First-principles data

Formula	Symmetry	System	Method	Remark	Result	observed
half-Heusler TiIrSb	F-43m, No. 216	-	GW (G0W0@r²SCAN)	-	theoretical energy gap 1.34 eV	optical gap 2.4 eV (diffuse reflectance)
orthorhombic WPt	Pmma, No. 51	-	EAM (force field)	-	maximum zone-centre phonon frequency ω_max of the modelled cell 149.4 cm^-1	-
orthorhombic SnSi4C	Imm2, No. 44	-	DFT-r2SCAN	-	cell volume per atom 18.5 Å³/atom	-
orthorhombic CaAg2	Imma, No. 74	-	DFT-r2SCAN	-	N(E) within ~0.2 eV of E_F 0.363 states/eV per atom	-
hexagonal WVTe4	P-6m2, No. 187	-	PBEsol+SOC	-	total magnetic moment per atom 0.15 μ_B/atom	-
tetragonal Ag5Cu3	P4/mmm, No. 123	uniaxial strain ε = -1.5% along [110]	PET-OMat-S (machine-learned potential)	without LO-TO splitting	top zone-centre optical mode 214 cm^-1	-
tetragonal Ti2PdPtZn2In2	P-4m2, No. 115	-	MS-PBEl	-	cell volume per atom 16.4 Å³/atom	-
tetragonal TiTa7	P4/mmm, No. 123	-	DFT-r2SCAN	-	lattice constant a 4.672 Å; c 6.564 Å; ρ 15.24 g cm⁻³; average distance from each atom to its closest neighbor 2.853 Å	-
rhombohedral Cd4ZnSTe4	R3m, No. 160	-	PET-OMAD-S (machine-learned potential)	without LO-TO splitting	top zone-centre optical mode 267 cm^-1	-
tetragonal Li2PbGeS4	I-42m, No. 121	+2.4% [001] uniaxial strain, lateral dimensions fixed	DFT (LDA)	-	elastic strain energy 2.225 meV per atom; σ (uniaxial, tension positive) 1.445 GPa	-
rhombohedral In4GaP3As2	R3m, No. 160	uniaxial strain ε = +1.5% along [11-20]	N12	-	cell volume per atom 25.3 Å³/atom	-
tetragonal HfPdCoSi2	I-4m2, No. 119	-	r²SCAN-L	-	cell volume per atom 14.4 Å³/atom	-
2H-NbSe2	P6_3/mmc, No. 194	+4.5% (0001) biaxial strain	DFT (LDA)	-	lowest zone-centre optic mode frequency (negative when imaginary) 11.23 cm^-1	-
Mg3Zn2Se5	I-4m2	+3% uniaxial strain along [110]	DFT-r2SCAN	-	theoretical lowest direct bandgap 2.462 eV	-
rhombohedral VMo2N3	R32, No. 155	-	revTPSS	-	ΔH_f -0.66 eV atom⁻¹	-
trigonal In2AlP2As	P-3m1, No. 164	-	PET-OMat-S (machine-learned potential)	-	G_Hill 29.71 GPa; isotropic Young's modulus in the Voigt–Reuss–Hill (VRH) scheme 78.57 GPa; elastic constant C11 123.8 GPa; elastic constant C12 55.90 GPa; elastic constant C13 49.73 GPa; elastic constant C33 107.8 GPa	-